Simulation summary

GaAl5As6 (P3m1), In substituting for Ga, 1 in 4 by PBEsol -> lattice parameter along the a axis 4.023 Å, lattice parameter c 19.83 Å, avg. dopant–NN distance (4 neighbors) 2.583 Å, atomic volume change ΔΩ/Ω0 0.827 %
MgZnO2 (#123), point defect Sb(Mg), 1 in every 8 substituted by PBEsol -> lattice parameter along the a axis 3.060 Å, lattice parameter c 4.329 Å, avg. dopant–NN distance (6 neighbors) 2.278 Å, atomic volume change ΔΩ/Ω0 6.007 %
TiNiSi2 (#47), substitutional vanadium impurity at the titanium site, 1 in every 8 substituted by PBEsol -> lattice parameter along the a axis 3.476 Å, b 3.754 Å, lattice parameter c 3.781 Å, avg. dopant–NN distance (12 neighbors) 2.568 Å, atomic volume change ΔΩ/Ω0 -0.770 %
TaWMo2N4 (P2/m) by r²SCAN -> lattice parameter along the a axis 4.946 Å, b 2.880 Å, lattice parameter c 5.749 Å
ThAgPO (#129) by r²SCAN -> lattice parameter along the a axis 3.973 Å, lattice parameter c 8.843 Å [expt.: a = 3.961, c = 8.778 Å]
CsCl-type RuSi (Pm-3m) by r²SCAN -> lattice parameter along the a axis 2.917 Å [expt.: a = 2.9 Å (α, CsCl type)]
strontium titanium trioxide (#8), substitutional vanadium impurity at the titanium site, 16.7% V-doped, under +0.75% (11-20) epitaxial strain by PBE -> lattice parameter along the a axis 5.636 Å, b 5.529 Å, lattice parameter c 3.981 Å, avg. dopant–NN distance (6 neighbors) 1.959 Å, atomic volume change ΔΩ/Ω0 -0.546 %
Ge3Si (R3m), Sb substituting for Ge (next to 4 Ge), 1 in 21 by r²SCAN -> lattice parameter along the a axis 3.985 Å, lattice parameter c 19.57 Å, avg. dopant–NN distance (4 neighbors) 2.631 Å, atomic volume change ΔΩ/Ω0 1.786 %
AlVSe4 (C2) by PBEsol -> lattice parameter along the a axis 7.723 Å, b 10.13 Å, lattice parameter c 5.461 Å, theoretical density 4.328 g/cm³, ⟨dNN⟩ 2.299 Å, mean nearest-neighbour (NN) distance of aluminum for a coordination number of 4 2.407 Å
GeBiSb3Se7 (#156), point defect Ti(Sb) (site 2 of 3), 1 in every 12 substituted by r2SCAN+rVV10 -> lattice parameter along the a axis 4.033 Å, lattice parameter c 22.56 Å, avg. dopant–NN distance (6 neighbors) 2.674 Å, atomic volume change ΔΩ/Ω0 -0.533 %
GaAlNP (Pmm2) by r²SCAN -> lattice parameter along the a axis 3.487 Å, b 3.537 Å, lattice parameter c 4.906 Å
C40 tantalum disilicide (#181), point defect Ge(Si), 16.7% Ge substitution by PBEsol -> lattice parameter along the a axis 4.794 Å, lattice parameter c 6.584 Å, avg. dopant–NN distance (14 neighbors) 2.861 Å, atomic volume change ΔΩ/Ω0 1.716 %